First-principles data

Compound & Space group & System & measured & Theory & Remark & Volume [Å³ per atom] \\
\hline
In$_{3}$ScO$_{6}$ & R3 & - & - & r2SCAN+rVV10 & - & 12.4 \\
BiYO$_{2}$I$_{2}$ & P4mm & +1% biaxial strain in the (001) plane & - & MACE-MPA-0+D3(BJ) (machine-learned potential) & - & 24.3 \\
ordered ZnSnAs$_{1.5}$Sb$_{0.5}$ & C2 & - & - & SG4 & - & 26.3 \\
Sb$_{2}$Te & P4/nmm & - & - & HSE06+D3(BJ) & - & 26.8 \\
gahnite (Al$_{2}$ZnO$_{4}$) & - & -0.5% biaxial strain in the (001) plane & unstrained Al2ZnO4 (Fd-3m): volume = 9.44 Å³/atom (diffraction) & r²SCAN & - & 9.4 \\
AlB2P3 & P3m1 & - & - & HSE06 & - & 14.3 \\
Ru$_{5}$NiCo$_{2}$ & I4/mmm & - & - & r²SCAN & - & 12.5 \\
SiP & R$\bar{3}$m & -2% biaxial strain in the (0001) plane & unstrained SiP (Cmc21): volume = 20.64 Å³/atom (293 K, diffraction) & r2SCAN+D3(BJ) & - & 19.6 \\
VMgI$_{4}$ & P2/m & - & - & r2SCAN+D3(BJ)-ATM & - & 33.6 \\
ScInO2 & P63/mmc & - & - & r²SCAN & - & 14.0 \\
Ni$_{8}$MoCr & P4/m & - & - & r²SCAN & - & 10.9 \\
CdO & R3m & - & CdO (Fm-3m): volume = 12.94 Å³/atom (diffraction) & N12 & - & 16.3 \\
InCrCu$_{2}$O$_{4}$ & C2/m & - & - & PBEsol & not the ground state & 12.1 \\
CuGe$_{2}$As$_{3}$ & Cc & - & - & PBEsol & - & 21.8 \\
Ga$_{2}$LaSi$_{2}$ & P$\bar{3}$m1 & - & - & r2SCAN+rVV10 & - & 21.6 \\
ordered HfTa$_{0.5}$Nb$_{0.5}$S$_{2}$Se$_{2}$ & C2/m & - & - & r2SCAN+D3(BJ) & - & 22.1 \\
Ga$_{3}$PAsSb & P3m1 & - & - & r²SCAN & - & 23.9 \\
Te$_{2}$Se & R3m & -2.4% biaxial strain in the (0001) plane & - & r2SCAN+D3(BJ) & - & 29.9 \\
Na2LaO6I & R-3 & +2% biaxial strain in the (11-20) plane & - & r2SCAN+rVV10 & - & 14.0 \\
Cd$_{3}$S$_{2}$Te & P3m1 & - & - & PBEsol+D3(BJ) & - & 27.0 \\
NaBC & P6$_{3}$/mmc & -3% biaxial strain in the (0001) plane & - & r2SCAN+D3(BJ)-ATM & - & 8.8 \\
WSr$_{2}$O$_{5}$ & C2/c & - & - & HSE06 & - & 14.7 \\
famatinite-type Cu$_{3}$SbSe$_{4}$ & - & - & volume = 22.59 Å³/atom (diffraction) & HISS & - & 22.7 \\
LuAsO$_{4}$ & I4$_{1}$/a & - & LuAsO4 (I41/amd): volume = 12.53 Å³/atom (diffraction) & r2SCAN+D3(BJ)-ATM & - & 11.1 \\